We ran r2SCAN+rVV10 on hexagonal Zr5Sb4 in P63/mcm and found that its mean atomic volume is 22 A^3/atom.
When hexagonal ThMn2Ga3 in P6/mmm is calculated with r2SCAN meta-GGA, the mean atomic volume is 18 A^3/atom.
When cubic LiRaCl3 in Pm-3m is calculated with r2SCAN meta-GGA, the mean atomic volume is 24 A^3/atom.
We ran r2SCAN meta-GGA on cubic LiNiAlSi in F-43m and found that its mean atomic volume is 12 A^3/atom.
We ran r2SCAN meta-GGA on rhombohedral CsCON in R3c (non-spin-polarized) and found that its mean atomic volume is 20 A^3/atom.
When orthorhombic Nb2VN5 in Cmcm is calculated with r2SCAN meta-GGA, the mean atomic volume is 12 A^3/atom.
When RbGeCl3 in P21/m is calculated with r2SCAN+rVV10, the mean atomic volume is 30 A^3/atom. Experimentally, it has a volume of 30.86 Å³/atom (diffraction).
When stannite-type Cu2HgGeTe4 is calculated with r2SCAN+rVV10, the mean atomic volume is 28 A^3/atom.
We ran r2SCAN+rVV10 on rhombohedral potassium hydrogen sulfide (KSH) in R3m and found that its mean atomic volume is 22 A^3/atom.
We ran r2SCAN meta-GGA on BaCdPb3 in I4mm and found that its mean atomic volume is 34 A^3/atom.
We ran r2SCAN+rVV10 on tetragonal Sr4Bi2O in I4/mmm and found that its mean atomic volume is 31 A^3/atom.
We ran r2SCAN+rVV10 on monoclinic chlorine nitrate (NO3Cl) in P21 and found that its mean atomic volume is 16 A^3/atom.
We ran rev-vdW-DF2 on InRhCl6 in P312 and found that its mean atomic volume is 25 A^3/atom.
We ran r2SCAN meta-GGA on tetragonal LaAg2Sn2 in I4/mmm and found that its mean atomic volume is 25 A^3/atom.
When CuPt-ordered Ga0.5Al0.5As is calculated with optB86b-vdW, the mean atomic volume is 23 A^3/atom.
We ran r2SCAN+D4 on triclinic Nb2OCl7 in P-1 and found that its mean atomic volume is 25 A^3/atom.